Benchmark for C7H4N2O2Se (P21)

Volume. In the lab it is 12.51 Å³/atom (273 K, diffraction). Calculations give 11.55 Å³/atom with r2SCAN+rVV10.